Simulation summary

At the r²SCAN level, NbCuO$_3$ (11$\bar{1}$) (No. 12) shows a surface energy of 0.7 J m-2. According to vdW-DF-cx, BSe (No. 12) has a magnetic moment of 0.0 μ_B/atom. According to r²SCAN, BaGe (No. 63) has a magnetic moment of 0.0 μ_B/atom. At the r2SCAN+rVV10 level, AlGa$_2$Te$_3$ (20$\bar{1}$) (No. 12) shows a surface energy of 0.1 J m-2. According to r²SCAN, the (101) surface of Ca2Hf9P12 (C2/m) has a vacuum work function of 4.0 eV. According to PBEsol, NaLa2Th2Os (P-3m1) has a magnetic moment of 0.0 μ_B/atom. As measured, MgSe (zinc blende, F-43m) has a band gap of 4.05 eV (300 K). At the G0W0 with spin-orbit coupling level, MgSe (No. 194) shows a calculated energy gap of 3.7 eV. At the DD-r2SCANH with spin-orbit coupling level, Cd2ZnPSCl (Cc) shows a difference between the lowest direct and fundamental band gaps (E$_{dir}$ − E$_g$) in DD-r2SCANH of 0.03 eV. At the r2SCAN+rVV10 level, Cd$_2$HgF$_6$ (No. 174) shows a cell volume per atom of 12 Å^3/atom. According to r2SCAN+rVV10, Ge$_3$Te$_2$Se (10$\bar{1}$0) (No. 164) has a surface energy of 0.4 J m-2. At the r2SCAN+rVV10 level, GaTlSe$_2$ (No. 115) shows an E$_{form}$ of -0.5 eV/atom. According to r²SCAN, Cu$_4$Pd$_{10}$Ta (No. 87) has a rigidity modulus of 60 GPa and a Young modulus of 162 GPa. According to r²SCAN, a dilute Cu solute in HfZr2C3 (Immm) has a Cu solution energy E$_{sol}$ of 2.06 eV, a Cu solution enthalpy at saturation of 2.09 eV, a V(cell with one Cu solute) − V(pristine cell) of 9.7 Å^3 and an excess of the dissolution enthalpy at saturation over its element-referenced value of 0.03 eV. At the r²SCAN level, Ti3Ni12Al (Im-3m) shows a root-mean-square band velocity at E$_F$ of 2.40 10⁵ m/s, a ħω_p,a of 2.53 eV, a b-axis plasma frequency of 2.53 eV and a Drude plasma frequency for E ∥ c of 2.53 eV. At the r²SCAN level, Ca$_3$Ba$_2$B$_2$C$_3$N$_4$ (No. 69) shows a cell volume per atom of 16 Å^3/atom. According to r²SCAN, Ba$_{10}$As$_2$Se$_7$ (12$\bar{1}$) (No. 14) (remark: may be polar) has a surface energy of 0.5 J m-2. At the DD-RSH-CAM with spin-orbit coupling level, Zn$_4$Mg$_2$Ca$_2$As$_2$Te$_3$Se$_2$ (No. 160) shows a calculated energy gap of 1.6 eV. According to r²SCAN, BiLuO$_2$ (No. 166) has a rigidity modulus of 46 GPa and a Young modulus of 122 GPa. At the r²SCAN level, N$_{i}$ in Ni$_2$Zr$_2$Hf (No. 127) shows a binding energy (BE) of one additional N atom of 3.69 eV, a partial atomic volume of a single added N atom of 1.3 Å^3 and a M$_{tot}$(host cell + one N atom) − M$_{tot}$(host cell) of 0.00 μB. At the r²SCAN level, Al$_2$BiSbO$_6$ (No. 83) shows a magnetic moment of 0.0 μ_B/atom. As measured, CdS (P63mc) has a volume of 25.12 Å³/atom (diffraction). According to HSE06+D3, hexagonal CdS has a cell volume per atom of 25 Å^3/atom. According to r2SCAN+rVV10, Ca$_2$SrGeI$_2$ (No. 22) has a mass density of 3.99 g cm⁻³, a formation energy with respect to competing phases of 26 meV atom⁻¹ and a cohesive energy of 3.54 eV/atom. At the r2SCAN+U level, FeSc4V3O16 (P-4m2) shows a mass density of 3.81 g cm⁻³ and a formation energy with respect to competing phases of 81 meV atom⁻¹. At the r²SCAN level, BaRu2O6 (P-31m) shows a bulk elastic modulus of 100 GPa.